tetragonal TiZrCaSrO₆ (P4̄2c, No. 112) by MACE-MPA-0 (machine-learned potential) → atomic volume 12.9 Å³/atom
rhombohedral Sn₃Zr₃N₈ (R3, No. 146) by TASK → electron effective mass m* 0.34 m_e
trigonal InGa₂SbBi₂ (P3m1, No. 156), (0001)-plane biaxial strain: +0.75% by GGA-PBEsol → atomic volume 33.1 Å³/atom
γ-MoC (P-6m2), +1% uniaxial strain along [0001], other dimensions held by DFT-LDA → computed energy gap 0.00 eV [lab value: unstrained MoC (NaCl type, Fm-3m): band gap 0 eV (a metal, no gap)]
orthorhombic GaBO₂S (Ima2, No. 46), shear strain of +3.6% between the [010] and [001] directions by GGA-PBE → computed energy gap 1.17 eV
Al5P4As (Imm2) by SevenNet-l3i5 (machine-learned potential) → Debye temperature from elastic constants 467.2 K
PtMoS₄, 2D form by r²SCAN → WF 5.36 eV
PbSi4C5 (P3m1) by PET-OMat-S (machine-learned potential) → enthalpy of formation 0.26 eV/atom
rhombohedral Ag₅NBr₂ (R3̄m, No. 166) by GGA-PBEsol → crystal density 7.465 g/cm^3, average distance from each atom to its closest neighbor 2.511 Å, lattice constant a 4.059 Å, lattice constant c 33.35 Å, mean distance between the bromine site and the 7 closest atoms 2.934 Å
orthorhombic GeZrO₄ (Cmmm, No. 65) by r²SCAN → softest optical mode frequency at q = 0 (negative if unstable) 131.6 cm-1
monoclinic Mo₂Sn₂S₇Se (Pm, No. 6) by PBE+D3(BJ) → lattice constant a 6.579 Å, lattice constant b 3.401 Å, lattice constant c 10.83 Å, crystal density 5.022 g/cm^3, average distance from each atom to its closest neighbor 2.403 Å, β (conventional cell) 90.93 °
O3-TiLiS₂ by GGA-PBE → crystal density 3.091 g/cm^3, average distance from each atom to its closest neighbor 2.500 Å, lattice constant a 3.462 Å, lattice constant c 18.47 Å, mean distance between the lithium site and the 6 closest atoms 2.571 Å [lab value: a = 3.53, c = 18.075 Å (3-layer polytype, powder)]